Calculated properties

* chromium carbide Cr<sub>3</sub>C<sub>2</sub> (space group Cmcm): r2SCAN+rVV10 B<sub>0</sub> 243 GPa [experiment: Cr3C2 (Pnma): bulk modulus 292 GPa (powder, synchrotron XRD in a diamond anvil cell to 44.5 GPa)]
* Sc2Te (space group Pnma): r2SCAN+rVV10 degree of elongation of the equilibrium particle shape 1.02, flatness of the Wulff construction 1.17, Wulff area ratio A<sub>hkl</sub>/A<sub>total</sub> for the dominant form 17 %, area-weighted mean surface energy from the Wulff construction 1.16 J m-2, 5 nm particle formation energy -0.737 eV/atom, sphericity (Wulff construction) 0.96
* gallium tin bromide Ga<sub>2</sub>SnBr<sub>6</sub> (space group R3), (0001)-oriented surface: r2SCAN+rVV10 electron affinity at the semilocal level 3.59 eV, ionisation energy I at the semilocal level 6.24 eV
* lanthanum nitride La<sub>2</sub>N (space group R-3m), (10-14)-oriented surface: DFT (r2SCAN) surface energy 0.68 J m-2
* hafnium zirconium oxide Hf<sub>3</sub>ZrO (space group Cm), (100)-oriented surface: r2SCAN+rVV10 surface energy 2.10 J m-2
* Ir<sub>2</sub>SbO<sub>6</sub> (space group C2/m): hybrid DFT (HSE06) calculated minimum direct energy gap 1.28 eV
* InAsSe (space group Pnma): G0W0 with spin-orbit coupling calculated band gap 1.43 eV
* Ta3W5 (space group Im-3m), interstitial B: DFT (r2SCAN) interstitial boron binding energy -1.05 eV, relaxation volume of one B interstitial 9.9 Å3, change in the cell's net magnetic moment due to a single boron interstitial 0.00 μB
* Zr (space group P-6m2), no spin: DFT (r2SCAN) theoretical density 6.34 g cm⁻³, cohesive energy E<sub>c</sub> 5.61 eV/atom, Fermi-level density of states 0.707 per eV per atom [experiment: Zr (P63/mmc): cohesive energy 6.31 eV per atom (heat of atomization); Zr (α, hcp, P63/mmc): density 6.5 g/cm³ (298 K)]
* Mg2Hg3Se5 (space group I-4m2), face: (0 0 1): DFT (r2SCAN) area-weighted mean surface energy from the Wulff construction 0.25 J m-2, Wulff area ratio A<sub>hkl</sub>/A<sub>total</sub> for the dominant form 44 %, flatness of the Wulff construction 2, degree of elongation of the equilibrium particle shape 1, sphericity (Wulff construction) 0.82, 5 nm particle formation energy -0.666 eV/atom
* intermetallic Ho<sub>2</sub>Ir<sub>2</sub>Zn(001) (space group Immm): DFT (r2SCAN) work function Φ 2.68 eV
* Li<sub>2</sub>HgSiSe<sub>4</sub>(101) (space group I-42m): DFT (r2SCAN) E<sub>vac</sub> − E<sub>VBM</sub> 5.06 eV
* pilsenite (Bi<sub>4</sub>Te<sub>3</sub>) (space group R-3m): r2SCAN+rVV10 B<sub>0</sub> 37 GPa
* gallium zirconium telluride GaZr<sub>3</sub>Te<sub>3</sub> (space group P2<sub>1</sub>/m): DFT-PBEsol net spin moment 0.00 μB per atom
* CsCl-type SrTe (space group Pm-3m), (221) surface: r2SCAN+rVV10 (remark: perhaps lowered by a distortion) surface energy 0.51 J m-2
* CdIn<sub>4</sub>Sb<sub>4</sub>Te (space group P1): the study of doping limits (r2SCAN+rVV10, against HSE06's band edges) p-type dopability limit above the valence band edge 0.13 eV, depth of the n-type pinning level below the bottom of the conduction band -0.21 eV
* rubidium tin telluride Rb<sub>2</sub>Sn<sub>2</sub>Te<sub>3</sub> (space group P2<sub>1</sub>/c), neutral Sn monovacancy: r2SCAN+rVV10 total magnetic moment change ΔM upon vacancy formation 0.00 μB
* cubic SrTiO<sub>3</sub>, interstitial Co: the study of a defect (r2SCAN, against HSE06's band edges) ΔH<sub>f</sub> of the defect at E<sub>F</sub> = E<sub>VBM</sub> + E<sub>g</sub>/2 in its most favorable growth limit 1.77 eV, interstitial formation energy at mid-gap (elemental reference) 1.77 eV
* lanthanum magnesium titanium oxide La<sub>10</sub>MgTi<sub>7</sub>O<sub>30</sub> (space group P3), (11-20)-oriented surface: r2SCAN+rVV10 (remark: a learned potential puts a cut that couldn't be used 0.13 J/m² lower) electron affinity at the semilocal level 3.62 eV, ionisation energy I at the semilocal level 6.31 eV
* rhombohedral LaGaO<sub>3</sub> (space group R-3c), neutral O monovacancy: hybrid DFT (HSE06) total magnetic moment change ΔM upon vacancy formation 0.00 μB
* intermetallic U<sub>2</sub>Tc (space group Cmmm): DFT (r2SCAN) volume 18.8 Å³/atom
* sodium silver copper telluride NaAg<sub>2</sub>CuTe<sub>2</sub> (space group C2/m): DFT (r2SCAN) net spin moment 0.00 μB per atom
* niobium phosphide NbP (space group Fm-3m): DFT (r2SCAN) net spin moment 0.00 μB per atom
* monoclinic HfMo<sub>2</sub>O<sub>8</sub> (space group C2/c): G₀W₀@r2SCAN calculated difference between the direct and fundamental G0W0 band gaps without excitonic effects 0.10 eV
* iridium boride Ir<sub>2</sub>B<sub>3</sub> (space group P6<sub>3</sub>/mmc), (10-12)-oriented surface: DFT (r2SCAN) (remark: perhaps lowered by a distortion) surface energy 1.76 J m-2
* Bi<sub>3</sub>SbTe<sub>6</sub> (space group Cm): r2SCAN+D4 theoretical density 7.21 g cm⁻³, signed distance to the hull of all other phases (positive above) -1 meV/atom
* SiSeS (space group P2<sub>1</sub>/c), Be on the Si site: r2SCAN+rVV10, against HSE06's band edges depth of the donor charge transition level from the CBM 3.28 eV, E<sub>A</sub> − E<sub>V</sub> 1.60 eV, depth ΔE of the deepest defect level from the closer of E<sub>c</sub> and E<sub>v</sub> 1.78 eV
* KNdCdTe3 (space group Cmcm), (100) surface, against: water: r2SCAN+rVV10 (remark: a learned potential puts a cut that couldn't be used 0.06 J/m² lower; 4f levels left out) ionisation energy I at the semilocal level 4.71 eV, electron affinity at the semilocal level 3.18 eV
* intermetallic Pr<sub>3</sub>Ag<sub>4</sub>Sn<sub>4</sub> (space group Immm): DFT (r2SCAN) modulus of elasticity in shear 43 GPa, Young's modulus 109 GPa
* thallium molybdenum telluride TlMo<sub>3</sub>Te<sub>3</sub> (space group P6<sub>3</sub>/m): r2SCAN+rVV10 net spin moment 0.00 μB per atom
* intermetallic La<sub>27</sub>CrIr<sub>17</sub>(010) (space group P1): DFT (r2SCAN) surface energy 0.82 J m-2
* Ag8GaAl2 (space group P21/m), (10-6) surface: DFT (r2SCAN) work function Φ 4.40 eV